AuCuS (space group Cmcm)
functional: hybrid DFT (HSE06)
calculated band-gap energy: 0.83 eV

ScPt₂Pb (space group Fm3̄m)
functional: hybrid DFT (HSE06)
calculated band-gap energy: 0.00 eV

Na₂H₂ClF₃ (space group Pm), (001) plane strained biaxially by +3%
functional: hybrid DFT (HSE06)
calculated band-gap energy: 6.25 eV

ZrCo2Sn (space group I4/mmm)
functional: hybrid DFT (HSE06)
calculated band-gap energy: 0.00 eV

CsKAg₂ZrS₄ (space group P2)
functional: DD-r2SCANH+SOC
calculated band-gap energy: 3.73 eV

Pb₂Zn₂S₃Te (space group Pm), with the lattice vectors of Pb₂Cd₂S₃Te
functional: hybrid DFT (HSE06)
calculated band-gap energy: 1.92 eV

NbRhPb (space group F4̄3m)
functional: WC
calculated band-gap energy: 0.75 eV

InAl4P5 (space group R3m), +1% biaxial strain in the (0001) plane
functional: WC
calculated band-gap energy: 1.08 eV

KLiPtF₆ (space group P312)
functional: DFT (r2SCAN)
calculated band-gap energy: 3.34 eV

MgTe (space group P42/mnm)
functional: hybrid DFT (HSE06)
calculated band-gap energy: 3.26 eV
experiment: MgTe (zincblende, F-43m): band gap = 3.4 eV (direct, low temperature)

AuAg₂Zn (space group P4/mmm), with the lattice vectors of AuCu₂Zn
functional: MN12-SX
calculated band-gap energy: 0.00 eV

AuCdI₃ (space group C2/m)
functional: N12-SX
calculated band-gap energy: 1.80 eV

MgAg₂SiSe₄ (space group I4̄2m)
functional: DFT-PBEsol
calculated band-gap energy: 0.71 eV

TiV₅ (space group C2/m)
functional: hybrid DFT (HSE06)
remark: doubtful: it relaxed to a cell whose proportions differ from the given one's by over 8%
calculated band-gap energy: 0.00 eV

titanium arsenide (space group P6̄m2), (0001) plane strained biaxially by -1%
functional: AM05
calculated band-gap energy: 0.00 eV
experiment: unstrained TiAs (P63/mmc): band gap = 0 eV (metallic, no gap)

TaNbCo₃Cu (space group R3m), (0001) plane strained biaxially by -1.5%
functional: DFT (r2SCAN)
calculated band-gap energy: 0.00 eV

Zr₃O (space group R3̄c)
functional: hybrid DFT (HSE06)
calculated band-gap energy: 0.00 eV

YGe₃ (space group Cmcm), (010) plane strained biaxially by +2.4%
functional: hybrid DFT (HSE06)
calculated band-gap energy: 0.00 eV

HfPtZn (space group Cmcm)
functional: DFT-PBEsol
calculated band-gap energy: 0.00 eV

Cd₅S₄Te (space group P3m1)
functional: CAM-B3LYP
calculated band-gap energy: 3.23 eV
experiment: CdS0.8Te0.2 (alloy, wurtzite, P63mc): optical gap = 2.0 eV (film, direct allowed transition, optical transmission)

Sn2Ge3SiN8 (space group R3m), -0.75% uniaxial strain along [0001]
functional: DFT (r2SCAN)
calculated band-gap energy: 2.08 eV

In₄GaP₅ (space group I4̄), -1.5% uniaxial strain parallel to [100]
functional: optB86b-vdW
calculated band-gap energy: 0.66 eV
experiment: unstrained Ga0.2In0.8P (alloy, F-43m): band gap = 1.54 eV (single crystal, 300 K, direct, absorption)

In₂AlAsSb₂ (space group P3m1), (0001) plane strained biaxially by +2%
functional: LC-ωPBE
calculated band-gap energy: 4.51 eV

KInS (space group P2₁/m), (001) plane strained biaxially by +1%
functional: hybrid DFT (HSE06)
calculated band-gap energy: 1.37 eV

aluminium niobate (space group F4̄3m), under 8 GPa pressure
functional: DD-r2SCANH
calculated band-gap energy: 9.30 eV

MgHfN₂ (space group R3̄m), -1% uniaxial strain parallel to [0001]
functional: OFR2
calculated band-gap energy: 1.32 eV

Zn₃TeN₄ (space group I4̄2m)
functional: HISS
calculated band-gap energy: 2.65 eV

Li2BaSrP2 (space group P-3m1)
functional: PBE0
calculated band-gap energy: 2.36 eV

B₃P₂Sb (space group Imm2), +3.6% uniaxial strain parallel to [100]
functional: DD-RSH-CAM
calculated band-gap energy: 1.11 eV

gallium(I) bromide (space group C2/m)
functional: r2SCAN+D3(BJ)
calculated band-gap energy: 0.77 eV

Ca₃CoO₆ (space group C2/m)
functional: PBEsol+DMFT
calculated band-gap energy: 0.77 eV

Sr₂TlTaO₆ (space group Fm3̄m)
functional: DFT (r2SCAN)
calculated band-gap energy: 3.38 eV